First-principles data

r2SCAN+rVV10 gives ordered In0.5Ga1.5S3 [Pc] a formation energy of -0.79 eV/atom.
DFT-r2SCAN gives Cd3Ti5N4 [P63/mmc] a net spin moment of 0.00 Bohr magnetons per atom.
HSE06+D3 gives VSb2Se7 [P-1] a net spin moment of 0.00 Bohr magnetons per atom.
DFT-r2SCAN predicts that Ti4MnIn3 [P4/mmm] has a formation energy of -0.23 eV/atom.
r2SCAN+U gives MgNi2O4 [I41/amd] a largest site-resolved magnetic moment of 0.98 Bohr magnetons, a μ_0M of 0.33 T and an energy of the lowest non-ferromagnetic order relative to the ferromagnetic state of 4 meV per magnetic atom.
r2SCAN+rVV10 gives Mg2WSe5 [Pc] a density of 5.71 g cm⁻³, an energy relative to the most stable decomposition products of 78 meV atom⁻¹ and a cohesive energy per atom of 4.09 eV/atom.
r2SCAN+rVV10 gives CuGa2RhS5 [P1] an energy relative to the most stable decomposition products of -6 meV atom⁻¹.
DFT-HSE06 gives LiSi2N3 [Imm2] a computed energy gap of 3.94 eV. Experimentally, LiSi2N3 (Cmc21) has a band gap of 6.4 eV (powder).
r2SCAN+rVV10 gives CmOI [P4/nmm] a formation energy of -2.87 eV/atom.
DFT-r2SCAN gives Sr2Ga3Si4 [Cmc21] a net spin moment of 0.00 Bohr magnetons per atom.
r2SCAN+U gives FeSbO3 [Cmc21] a density of 5.46 g cm⁻³ and an energy relative to the most stable decomposition products of 75 meV atom⁻¹.
DFT-r2SCAN gives NdRu2O5 [C2/c] a density of 7.81 g cm⁻³, an energy relative to the most stable decomposition products of 64 meV atom⁻¹ and an electronic DOS g(E_F) of 0.21 per eV per atom.
DFT-r2SCAN predicts that Ta2Cr2C3 [R-3m] has a density of 10.63 g cm⁻³, an energy relative to the most stable decomposition products of 29 meV atom⁻¹, a cohesive energy per atom of 6.90 eV/atom and an electronic DOS g(E_F) of 0.24 per eV per atom.
r2SCAN+rVV10 gives Au4MoTe4 [P1] a cell volume per atom of 23.7 A^3/atom.
r2SCAN+U predicts that TiO2 [Fd-3m] (no spin) has a formation energy of -3.15 eV/atom. In experiments on TiO2 (phase not stated), the formation enthalpy is -944.7 kJ/mol (298 K).
DFT-r2SCAN predicts that Y2Ti2Si3 [P21/c] has a density of 4.43 g cm⁻³, an energy relative to the most stable decomposition products of 28 meV atom⁻¹, a cohesive energy per atom of 5.33 eV/atom and an electronic DOS g(E_F) of 0.55 per eV per atom.
DFT-r2SCAN predicts that K2Sr3Si8 [P-43m] has a net spin moment of 0.00 Bohr magnetons per atom.
DFT-r2SCAN predicts that Mg2HfV [P4/nmm] has a largest site-resolved magnetic moment of 1.33 Bohr magnetons, a μ_0M of 0.00 T, a Fermi-level spin polarization magnitude of 0.00 % and an energy of the lowest non-ferromagnetic order relative to the ferromagnetic state of -30 meV per magnetic atom.
DFT-r2SCAN gives Hf3Se(131) surface [Cmcm] a surface energy of 1.55 J m-2.
DFT-r2SCAN predicts that Ta4CuC [C2/m] has a cell volume per atom of 15.0 A^3/atom.
r2SCAN+rVV10 gives antifluorite Be2C a density of 2.48 g cm⁻³, an energy relative to the most stable decomposition products of -297 meV atom⁻¹ and a cohesive energy per atom of 5.46 eV/atom. As measured, it has a density of 2.44 g/cm³ (given as specific gravity) and a cohesive energy of 5.12 eV per atom (cubic, atomization energy from thermochemical data at 298 K).
r2SCAN+U gives double perovskite La2CoIrO6 a computed smallest direct band-gap energy E_g,dir of 0.23 eV. When it is measured, the band gap is 0.26 eV (thermal activation of resistivity).
PBEsol+DMFT at 600 K with a fixed double counting, paramagnetic predicts that Ni2Pd3 [C2/m] has a DMFT gap in the paramagnetic phase of 0.0 eV, a m*/m_DFT from DMFT of 2.09, a DMFT Sommerfeld coefficient per mole of formula units of 67.7 mJ/(mol K²), a largest equal-time local moment along one axis in DMFT of 1.07 Bohr magnetons and a largest long-lived local moment along one axis in paramagnetic DMFT of 0.64 Bohr magnetons.
r2SCAN+rVV10 gives CoAlCrBSe6 [R3] (remark: the magnetic order is undecided) a net spin moment of 0.17 Bohr magnetons per atom.
r2SCAN+U gives Fe5In3O12 [P-31m] a net spin moment of 0.08 Bohr magnetons per atom.
DFT-r2SCAN gives InB [C2/m] a formation energy of 0.05 eV/atom.
DFT-r2SCAN predicts that RbNdTa2O6 [P-62c] has a density of 8.43 g cm⁻³ and an energy relative to the most stable decomposition products of 260 meV atom⁻¹.
G0W0 from r2SCAN, before the exciton gives Ba2PdHfO6 [Fm-3m] a computed G0W0 band gap without excitonic effects of 2.97 eV.
r2SCAN+rVV10 predicts that LaAlGeS5 [P21/c] has a density of 3.46 g cm⁻³ and a cohesive energy per atom of 4.76 eV/atom.
DFT-r2SCAN predicts that Nb2Mn3Al(10-12) surface [P63/mmc] has a surface energy of 2.44 J m-2.
DFT-r2SCAN predicts that K2Ti5Te8 [Pm] (remark: the magnetic order is undecided) has a largest site-resolved magnetic moment of 1.21 Bohr magnetons, a μ_0M of 0.17 T, a Fermi-level spin polarization magnitude of 100 % and an energy of the lowest non-ferromagnetic order relative to the ferromagnetic state of 0.1 meV per magnetic atom.
DFT-r2SCAN predicts that TaOsIr [Ama2] has a bulk modulus B_0 of 311 GPa.